Calculated properties

r2SCAN meta-GGA run on WC-type MoN (P-6m2) finished: mass density = 9.06 g cm⁻³, E_coh = 5.62 eV atom⁻¹, Fermi-level density of states = 0.53 per eV per atom [experimental value: MoN (hexagonal): density = 9.18 g/cm³ (theoretical (full) density)]
r2SCAN meta-GGA run on (010)-oriented RuSi surface (Pnma) finished: surface energy per unit area = 2.2 J m⁻²
G₀W₀@r²SCAN run on RbHfAsS (P21/m), start: r²SCAN finished: minimum over k of E_c(k) − E_v(k) in r2SCAN-based G0W0 = 1.11 eV, energy difference between the lowest direct and fundamental quasiparticle gaps (G₀W₀, r²SCAN starting point) = 0.00 eV
r2SCAN meta-GGA run on Ca3Hf2O7 (Cmc21), (100) surface finished: ionisation energy I at the semilocal level = 4.96 eV, semilocal EA = -0.08 eV
rev-vdW-DF2 run on FrCsS (Pnma) finished: formation enthalpy = -1.1 eV atom⁻¹
r2SCAN meta-GGA run on KBiSi2O4 (P-3m1) finished: magnetic moment = 0.0 Bohr magnetons per atom
r2SCAN meta-GGA run on K6Cu3MnTa2Se4S8 (Fddd) finished: mass density = 3.66 g cm⁻³, energy above the convex hull of competing phases = 20 meV atom⁻¹, E_coh = 4.02 eV atom⁻¹
r2SCAN meta-GGA run on Ca3SnSe4 (P2/c) finished: atomic volume = 27 Å³ per atom
r2SCAN meta-GGA run on CsSrRu4As4 (P4/mmm) finished: atomic volume = 22 Å³ per atom
HSE06 hybrid DFT run on monoclinic GaTe finished: calculated lowest direct bandgap = 2.00 eV, calculated band gap including spin-orbit coupling = 1.90 eV, mass density = 4.89 g cm⁻³, energy above the convex hull of competing phases = -99 meV atom⁻¹ [experimental value: band gap = 1.8 eV (layered, 0 K), band gap = 1.69 eV, density = 5.44 g/cm³ (monoclinic)]
r2SCAN meta-GGA run on (131)-oriented MgCuGa2 surface (Cmcm) finished: surface energy per unit area = 1.0 J m⁻²
r²SCAN+U, at the ground state's structure run on Ba4Sr4Y4Al3SiO17N2F (Cm), site: Y2 finished: estimated E_C − E_5d(Ce³⁺) = 0.78 eV
HSE06 hybrid DFT run on Ag2BeGeS4 (I-4) finished: magnetic moment = 0.0 Bohr magnetons per atom
r2SCAN meta-GGA run on TiNiRh2 (P63/mmc) (remark: the magnetic order is undecided) finished: magnetic moment = 0.0 Bohr magnetons per atom
DFT (PBEsol) run on PbLa2Sb2Te2Se (P4/nmm) finished: formation enthalpy = -1.1 eV atom⁻¹
r2SCAN meta-GGA run on B16C9N13 (P-3) finished: atomic volume = 10 Å³ per atom